K3Re2OBr10 (space group I4/mmm), -1% uniaxial strain along [001] / DFT (PBE) / calculated band gap: 0.00 eV
WMoS4 (space group P-6m2), +1.8% shear strain between [1-100] and [0001] / B3LYP / calculated smallest valence-to-conduction band gap at the same k-point: 2.554 eV; vs experiment: unstrained WMoS4 (alloy, P63/mmc): smallest direct gap 1.92 eV (80 K, reflectance)